Calculated properties

According to PBE0@PBE, Li5AsO (F-43m) has a theoretical energy band gap of 1.7 eV.
At the Stillinger-Weber (force field) level, ordered Cd0.5Zn0.5S0.75Se0.25 (P3m1) (remark: without LO-TO splitting) shows a highest-frequency Γ mode without LO–TO splitting of 445 cm⁻¹.
At the DFT-PBEsol level, MgLa2TiO6 (P21/c) (-0.8% uniaxial strain along [100]) shows a largest La–ligand distance in the first coordination shell of 2.769 Å and a mean lateral strain ε_lat of 0.272 %.
According to PBE+D3, Bi4Sb (I4/mmm) has a formation enthalpy of 0.2 eV/atom.
At the PET-MAD-S 1.6 (machine-learned potential) level, PbZn4S5 (I-4m2) shows an atomic volume of 22 Å³ per atom.
At the mBJ level, ordered SnS0.5Se1.5 (P3m1) (-1.5% (0001) biaxial strain) (remark: doubtful) shows a harmonic average of the effective mass of holes over crystal directions of 0.616 m_e.
At the TPSS level, WMo5C6 (Amm2) shows an atomic volume of 10 Å³ per atom.
At the DFT-PBE level, EuSnNSb (P3m1) shows a formation enthalpy of 0.0 eV/atom.
According to PET-OMat-S (machine-learned potential), ZnB2CGe (Pmn21) has a lowest zone-centre optic mode frequency (negative when imaginary) of 44.45 cm⁻¹.
At the PET-OMat-S (machine-learned potential) level, NaAgSc2Te2Se2 (P4/mmm) (+1.8% shear strain between [110] and [001]) shows an E(ε) − E(0) of 0.430 meV/atom and a shear stress of 0.318 GPa.
According to DFT-PBEsol, ordered Si3.5Ge1.5C2 (Imm2) (-1.2% (001) biaxial strain) has a cell parameter a of 3.148 Å, a lattice parameter b of 24.80 Å, a lattice constant c of 4.875 Å, a ρ of 4.037 g/cc, a mean NN distance of 2.003 Å and a smallest first-neighbour distance of carbon of 1.898 Å.
At the DFT (LDA) level, ordered GeS0.5Se0.5 (Pmn2_1) (-1.2% (010) biaxial strain) (remark: doubtful: the gap is so narrow that the bands may be crossed or inverted) shows a theoretical lowest direct band-gap energy E_dir of 0.702 eV. Experiment gives unstrained GeS0.5Se0.5 (alloy, Pnma) a smallest direct gap of 1.38 eV (polarised absorption and photoreflectance).